First-principles data

FeNi9Cu2 in #123, +2.4% [001] uniaxial strain by PBEsol+SOC → calculated bandgap 0.00 eV
wadsleyite (Mg2SiO4), biaxially strained by +1.2% in the (001) plane by hybrid DFT (HSE06) → calculated bandgap 6.50 eV [experimental value: unstrained Mg2SiO4 (forsterite, Pnma): band gap 8.8 eV]
Hf2Zr2S7Se in #156, +2% [0001] uniaxial strain by HSE12 → calculated bandgap 1.41 eV
AuGaS2 in #122 by DFT (LDA) → calculated bandgap 0.00 eV
BaTi2O5 in #12, external pressure of 12 GPa by hybrid DFT (HSE06) → calculated bandgap 3.32 eV [experimental value: BaTi2O5 (C2) at ambient pressure: band gap 3.4 eV (single crystal, optical absorption edge)]
tetragonal WO3 in P4/ncc, +3.6% uniaxial strain along [100] by DFT-PBEsol → calculated bandgap 0.47 eV [experimental value: unstrained WO3 (γ, monoclinic I): band gap 2.6 eV (298 K)]
Co7Au in #225 by PBEsol+SOC → calculated bandgap 0.00 eV
Cu2Ge2SSe3 in #65, using the Sn2Ge2SSe3 cell parameters by hybrid DFT (HSE06) → calculated bandgap 0.00 eV
Ga4TaNb3O16 in #5, -1.2% [001] uniaxial strain by rMS-RPBEl → calculated bandgap 3.57 eV
HfGeN2O in #9 by hybrid DFT (HSE06) → calculated bandgap 4.84 eV
GdH3 in #194, biaxially strained by -1% in the (0001) plane by hybrid DFT (HSE06) → calculated bandgap 0.00 eV [experimental value: GdH3 (P-3c1): optical gap 2.55 eV (at an unstated temperature, by optical transmission, on a film)]
Mo3InO9 in #183 by vdW-DF-cx → calculated bandgap 0.00 eV
CO2 in R-3c, at 1 GPa by r²SCAN+rVV10 → calculated bandgap 7.36 eV
MgZn3STe3 in #38, -2% [100] uniaxial strain by BLYP → calculated bandgap 0.48 eV
LiAlO2 in #194 by M05-2X → calculated bandgap 8.61 eV
Mg8Si3GeO16 in #6 by hybrid DFT (HSE06) → calculated bandgap 6.28 eV
Cs3Ag2I in P4/mmm, +3% uniaxial strain along [100] by DFT-PBEsol (remark: doubtful: the gap is so narrow that the bands may be crossed or inverted) → calculated bandgap 0.13 eV
Sc2AgLi in #63 by WC → calculated bandgap 0.00 eV
C12H12N2Te2 in #2, -1.2% [001] uniaxial strain by r²SCAN+rVV10+SOC → calculated bandgap 1.55 eV
In2PSb in #156 by HSE12s → calculated bandgap 0.00 eV
Co3Ir2Si5 in #12, +1.6% [100] uniaxial strain by DFT-PBEsol → calculated bandgap 0.00 eV
La2AsSb in #74 by OFR2 → calculated bandgap 0.00 eV
C6H5ClN2 in #2 by r²SCAN+D3(BJ) → calculated bandgap 2.59 eV
Sc5P4Sb in #166 by MGGAC → calculated bandgap 0.00 eV